First-principles data

Q: What does DFT-PBEsol give for Cd8Se7Te (C2/m)?
A: The mean atomic volume is 23 A^3/atom.

Task: estimate the DFT-PBEsol result for Pb4S3Te (Cm).
Answer: calculated band-gap energy 0.8 eV

Task: estimate the PW91 result for Fe (Fm-3m) (remark: doubtful).
Answer: mean atomic volume 10 A^3/atom
As measured, Fe (Im-3m) has a volume of 11.76 Å³/atom (298 K, diffraction).

Q: What does vdW-DF-C09 give for m-Ni4B3 (under biaxial strain of +1% in the (100) plane)?
A: The N(E) within ~0.4 eV of E_F is 0.430 states/eV per atom, the strain-induced change in total energy is 1.717 meV atom⁻¹ and the mean in-plane stress (negative in compression) is 3.109 GPa.

Q: What does HSE06@PBE give for HfSn3O8 (R-3m)?
A: The calculated minimum direct band gap is 3.542 eV.

Task: estimate the DFT-PBE result for rock-salt NbC (Fm-3m).
Answer: mean atomic volume 11 A^3/atom
Experimentally, it has a volume of 11.16 Å³/atom (diffraction).

Task: estimate the PBE+D3(BJ) result for InTe (R3m) (under biaxial strain of +1.2% in the (0001) plane).
Answer: mean atomic volume 35 A^3/atom
Experimentally, unstrained InTe (Fm-3m) has a volume of 29.22 Å³/atom (diffraction).

Q: What does DFT-PBE give for Pb4SnS4Se (R3m) (under biaxial strain of -2.4% in the (11-20) plane)?
A: The strain-induced change in total energy is 10.24 meV atom⁻¹ and the mean in-plane stress (negative in compression) is -2.553 GPa.

Task: estimate the PW91 result for Mn2Al2PbSn (P4mm).
Answer: net magnetization 0.5 μB/atom

Q: What does PBE0@PBE give for PbCaZr2O6 (P4/mmm)?
A: The calculated band-gap energy is 4.9 eV.

Task: estimate the PBE+D3(BJ) result for Au2Ga2Se3Te (P3m1).
Answer: density 6.964 g/cm^3, average nearest-neighbour interatomic distance 2.523 Å, cell parameter a 4.016 Å, c-axis lattice parameter 15.33 Å and Au-site bond length averaged over the 4 nearest neighbours 2.594 Å

Q: What does rev-vdW-DF2 give for Os2N3F3 (C2)?
A: The N(E) within ~0.2 eV of E_F is 0.292 states/eV per atom.

Task: estimate the RPBE result for TiWAl2Co2 (Imm2).
Answer: N(E) within ~0.2 eV of E_F 1.236 states/eV per atom

Task: estimate the DFT (LDA) result for TaGe2 (Pnma) (keeping the MoGe2 lattice).
Answer: N(E) within ~0.4 eV of E_F 0.462 states/eV per atom

Q: What does DFT-PBEsol give for an ultrathin sheet of Zr2VWSe8 (isotropic in-plane strain of +2.4%) (remark: not the ground state; doubtful)?
A: The net magnetization is 0.2 μB/atom.

Task: estimate the DFT-PBE result for MgAl (P2/m) (uniaxially strained by +1% along [001], zero transverse strain).
Answer: N(E) within ~0.2 eV of E_F 0.453 states/eV per atom

Task: estimate the GLLB-SC result for Na3AlP2 (C2/c) (under biaxial strain of -3% in the (001) plane).
Answer: directional harmonic mean hole mass ⟨1/m_h*⟩⁻¹ 1.633 m_e

Task: estimate the MACE-MPA-0 (machine-learned potential) result for HgCdSe2 (P3m1) (P = 2 GPa).
Answer: mean atomic volume 29 A^3/atom

Q: What does DFT (LDA) give for HfTaNb2N4 (P2/m)?
A: The formation energy is -1.6 eV atom⁻¹.

Q: What does DFT-PBEsol give for CrHfCN (P4/mmm)?
A: The aggregate compressional wave velocity V_P is 6.812 km/s, the transverse acoustic velocity v_T in polycrystalline form is 4.046 km/s and the θ_D from elastic constants is 611.5 K.

Q: What does DFT-PBEsol give for Cd2SeTe (P-4m2)?
A: The mean atomic volume is 31 A^3/atom.

Q: What does DFT-r2SCAN give for Ru (Fm-3m)?
A: The N(E) within ~0.2 eV of E_F is 1.044 states/eV per atom and the mean magnitude of the group velocity on the Fermi surface is 7.057 10⁵ m/s.

Task: estimate the DFT-PBE result for ZrMoO5 (Pm) (-1% biaxial strain in the (010) plane).
Answer: cell parameter a 3.935 Å, b lattice parameter 3.802 Å, c-axis lattice parameter 6.526 Å, density 4.594 g/cm^3, average nearest-neighbour interatomic distance 1.889 Å and smallest first-neighbour distance of molybdenum 1.768 Å

Q: What does GFN1-xTB (tight binding) give for SnSi5C6 (P3m1) (under biaxial strain of +1.5% in the (10-10) plane)?
A: The strain-induced change in total energy is 6.982 meV atom⁻¹ and the mean in-plane stress (negative in compression) is 6.285 GPa.

Q: What does GFN1-xTB (tight binding) give for TaNbW2S8 (Pmm2) (+4.5% biaxial strain in the (010) plane)?
A: The mean atomic volume is 18 A^3/atom.

Q: What does GFN1-xTB (tight binding) give for a sheet of Pt3TeSSe4 (-0.8% uniaxial strain along a shortest lattice vector)?
A: The calculated band-gap energy is 0.8 eV.

Q: What does DFT (LDA) give for Ca2MgH4Sb2O10 (P-1)?
A: The electron effective mass is 0.45 m_e.

Task: estimate the DFT-r2SCAN result for CdZn2Se3 (P3m1) (+1.5% uniaxial strain along [11-20], other dimensions held).
Answer: average nearest-neighbour interatomic distance 2.492 Å, smallest first-neighbour distance of cadmium 2.612 Å and first-shell Cd bond distance (max.) 2.653 Å

Q: What does DFT (LDA) give for TlF (Fm-3m)?
A: The mean atomic volume is 20 A^3/atom.
Experimentally, TlF (Pma2) has a volume of 21.63 Å³/atom (diffraction).

Task: estimate the B3LYP+D3(BJ) result for HfSiO4 (P21) (under biaxial strain of -3% in the (001) plane, other dimensions fixed).
Answer: calculated band-gap energy 6.6 eV
In experiments on unstrained HfSiO4 (amorphous), the band gap is 6.0 eV.

Task: estimate the SevenNet-l3i5 (machine-learned potential) result for Sn2Pb3Si3 (P3m1).
Answer: shear modulus (VRH average) 11.98 GPa, VRH-averaged elastic modulus E 32.75 GPa, elastic tensor component C11 59.51 GPa, elastic tensor component C12 32.92 GPa, elastic tensor component C13 30.68 GPa and elastic tensor component C33 62.65 GPa

Task: estimate the DFT-PBE result for Cd3In2SiO8 (Cm) (under biaxial strain of +2% in the (100) plane, other dimensions fixed).
Answer: mean in-plane stress (negative in compression) 4.215 GPa